[r2SCAN] Sn2Si2O7 in No. 2: elastic shear modulus = 53.5 GPa, elastic modulus = 137 GPa, Poisson ratio = 0.28, ρ_calc = 4.88 g cm⁻³, inverse volume compressibility = 100 GPa, A^U = 0.79
[r2SCAN] Zn4Ag2Y in No. 139: elastic shear modulus = 24.0 GPa, elastic modulus = 66.4 GPa, Poisson ratio = 0.38, ρ_calc = 7.86 g cm⁻³, inverse volume compressibility = 94.0 GPa, A^U = 6.2
[r2SCAN] Cu5Sc in No. 191: elastic shear modulus = 53.6 GPa, elastic modulus = 142 GPa, Poisson ratio = 0.32, ρ_calc = 7.34 g cm⁻³, inverse volume compressibility = 133 GPa, A^U = 0.05
[r2SCAN] Ba2Rh5Sn4 in Fmmm: elastic shear modulus = 40.5 GPa, elastic modulus = 106 GPa, Poisson ratio = 0.31, ρ_calc = 8.30 g cm⁻³, inverse volume compressibility = 86.6 GPa, A^U = 0.51
[r2SCAN+U] VSrO3 in No. 11: elastic shear modulus = 42.0 GPa, elastic modulus = 108 GPa, Poisson ratio = 0.29, ρ_calc = 4.09 g cm⁻³, inverse volume compressibility = 77.9 GPa, A^U = 1.5 [observed: VSrO3 (Pm-3m): shear modulus 90 GPa, Young's modulus 224 GPa]
[r2SCAN+rVV10] AgLaBaS3 in No. 12: elastic shear modulus = 26.9 GPa, elastic modulus = 69.7 GPa, Poisson ratio = 0.30, ρ_calc = 5.06 g cm⁻³, inverse volume compressibility = 56.2 GPa, A^U = 0.34
[r2SCAN] Ga4Pt3IrCa2 in No. 115: elastic shear modulus = 33.4 GPa, elastic modulus = 91.7 GPa, Poisson ratio = 0.37, ρ_calc = 10.2 g cm⁻³, inverse volume compressibility = 121 GPa, A^U = 0.24
[r2SCAN+rVV10] TbTlS2 in No. 166: elastic shear modulus = 30.1 GPa, elastic modulus = 76.0 GPa, Poisson ratio = 0.26, ρ_calc = 6.85 g cm⁻³, inverse volume compressibility = 52.8 GPa, A^U = 0.62